formula; space group; system; functional; remark; result; expt.
monoclinic calcium metavanadate; C2/m; -; rev-vdW-DF2; -; volume 14 Å³ per atom; -
monoclinic barium strontium zinc oxide (BaSrZn₄O₆); C2/m; -; DFT-r2SCAN; doubtful; hole mass (harmonic mean over directions) 0.999 m_e; -
rhombohedral Ge₅SSe₂Te₂; R3m; -; DFT (LDA); -; formation energy -0.2 eV per atom; -
tetragonal VPdGa₂ intermetallic; P4/mmm; -; DFT-PBEsol; -; volume 14 Å³ per atom; -
monoclinic Sn₃SiGe₄; Cm; under 0.5 GPa pressure; PET-OMAD-S (machine-learned potential); -; lowest optical phonon at the zone centre (negative if imaginary) 26.83 cm⁻¹; -
Ca2SnS3; P-3m1; -; DFT-HSE06; -; calculated band gap 2.3 eV; -
half-Heusler LuPdBi; -; -; PET-OMat-S (machine-learned potential); -; volume 25 Å³ per atom; -
rhombohedral YInSTe; R3m; -; DFT-PBEsol; -; formation energy -1.2 eV per atom; -
tetragonal Ga₃BP₄; P4̄m2; (001) plane strained biaxially by +2.25%, remaining dimensions unchanged; GFN1-xTB (tight binding); without LO-TO splitting; highest zone-center phonon 556 cm⁻¹; -
rhombohedral rhenium triboride; R3̄m; -; DFT-r2SCAN; -; volume 9 Å³ per atom; -
hexagonal ScCdGa intermetallic; P6̄m2; -; DFT-HSE06; -; volume 20 Å³ per atom; -
hexagonal Ag₅Sn intermetallic; P6̄2m; -1% (0001) biaxial strain; DFT-HSE06; -; calculated band gap 0.0 eV; -
orthorhombic Cr₂MoIr₆Zn₃ intermetallic; Cmmm; -; DFT-r2SCAN; -; calculated band gap 0.0 eV; -
tetragonal magnesium zinc oxide (MgZn₂O₃); I4̄m2; under 4 GPa pressure; DFT-PBEsol; -; calculated smallest direct gap 1.436 eV; MgZn2O3 (alloy, P63mc): band gap = 3.99 eV (film, optical transmission)
tetragonal magnesium zinc oxide (MgZnO₂); I4₁/amd; -0.75% (001) biaxial strain; PET-MAD-S 1.6+D3(BJ) (machine-learned potential); -; "energy relative to the unstrained cell 0.978 meV/atom; mean in-plane stress, positive in tension -2.271 GPa"; -
trigonal Cd₂Zn₄SeTe₅; P3m1; -; DFT-r2SCAN; -; electron effective mass 0.12 electron masses; -